DFT results

Within rev-vdW-DF2, Ga2SbBN4 (P-6m2) is found to have a formation energy of 0.7 eV/atom. Within DFT-PBE, orthorhombic InGa4N5 (No. 44) is found to have an electron effective mass of 0.10 m_e. Within DFT-PBEsol, a two-dimensional crystal of HfSnSeS3 (+1% uniaxial strain along the shortest lattice vector) is found to have a ΔE vs. the undeformed cell of 0.809 meV per atom and a uniaxial stress (tension positive) of 0.646 N/m. Within PET-MAD-S 1.6 (machine-learned potential), monoclinic HfTiO4 (No. 14) (+2% [100] uniaxial strain, lateral dimensions fixed) is found to have a ΔE vs. the undeformed cell of 4.583 meV per atom and a σ (uniaxial, tension positive) of 6.323 GPa. tetragonal PbSi3Ge4 (No. 115) was studied in SCAN (remark: doubtful), where its N(E) within ~0.2 eV of EF equals 0.025 states/eV per atom. rhombohedral CdZnSn2O6 (No. 146) was studied in DFT-r2SCAN, where its theoretical energy gap equals 1.6 eV. Ge2SiN4 (Cc) (-2% uniaxial strain along [010]) was studied in PET-MAD-S 1.6+D3(BJ) (machine-learned potential), where its atomic volume equals 10 Å³/atom. trigonal CoZnO2 (No. 156) (in the ferromagnetic phase) was studied in DFT-PBEsol, where its magnetic moment equals 0.8 μB/atom. Within DFT-PBEsol, HfSnO4 (Cmmm) (-1.5% biaxial strain in the (001) plane) is found to have an atomic volume of 12 Å³/atom. trigonal Ga2Al4AsPSb4 (No. 156) ((0001) biaxial strain, ε = -0.8%) was studied in DFT-PBE, where its a-axis length equals 4.225 Å, its c-axis length equals 20.97 Å, its density equals 4.305 g/cm^3, its ⟨dNN⟩ equals 2.552 Å, its min. As–1NN distance equals 2.495 Å and its distance from arsenic to the furthest atom in its first coordination sphere equals 2.550 Å. trigonal Ti3ReS5Se3 (No. 156) was studied in PBE+D3(BJ), where its formation energy equals -1.0 eV/atom. Within DFT-r2SCAN, orthorhombic Hg2GeSe4 (No. 40) (remark: doubtful: it includes the strain energy of another functional's geometry) is found to have a total energy with respect to the I-4-ordered phase of 98.62 meV per atom. monoclinic InGaO3 (at a pressure of 10 GPa) was studied in DFT-PBE (remark: doubtful), where its hole effective mass (harmonic mean over directions) equals 2.586 m_e. Within SevenNet-0+D3(BJ) (machine-learned potential), Cs2CdS2O6 (R-3m) is found to have an isotropic shear modulus μ (Hill approximation) of 8.22 GPa, a modulus of elasticity (Hill average) of 22.65 GPa, a C11 of 72.78 GPa, a C12 of 36.57 GPa, a C13 of 14.18 GPa and a C33 of 33.69 GPa. Within DFT-PBE, trigonal Cs2PtF6 (No. 164) is found to have a density of 5.198 g/cm^3, a ⟨dNN⟩ of 2.247 Å, an a-axis length of 6.350 Å, a c-axis length of 5.260 Å and an average distance from the Cs site to its 12 nearest neighbors of 3.263 Å. Experimentally, Cs2PtF6 (P-3m1) has a = 6.225, c = 5.018 Å (298 K, powder X-ray diffraction). Within DFT-PBEsol, tetragonal Mg3Na2P2S (No. 123) ((001) biaxial strain, ε = -1.6%) is found to have an ε⊥ (normal to the (001) plane) of 0.644 %.